Compound  Symmetry  Method  Result  observed
Th2ZnAs2O2  P-4m2  r²SCAN  volume 19 Å³ per atom  -
rock-salt NaCl  Fm-3m  r²SCAN  volume 22 Å³ per atom  volume = 21.99 Å³/atom (293 K, diffraction)
surface made up of H2N–Si–O–Si–H dimer units  -  Quantum ESPRESSO (PBE, equivalent core)  O 1s shift -0.67 eV; Si 2p shift of the left atom 1.57 eV; Si 2p shift of the right atom 1.29 eV  -
TlSbF8  P-1  optB86b-vdW  computed band gap 2.9 eV  -
Sc3InO(110)  Pm-3m  r²SCAN  work function 3.3 eV  -
NbSBr  I-4m2  r²SCAN  formation energy -1.2 eV per atom  -
Sr2HgBr6  R-3  r²SCAN  density-of-states mass of the electrons 0.88 mₑ; electron mass in the lightest direction 0.91 mₑ; electron mass in the heaviest direction 1.08 mₑ; electrons' distance to the next band at their edge 3.23 eV; density-of-states mass of the holes 11.26 mₑ; hole mass in the lightest direction 2.14 mₑ  -
Pt4AuInP(111)  P4/mmm  r²SCAN  surface energy 1.1 J/m²  -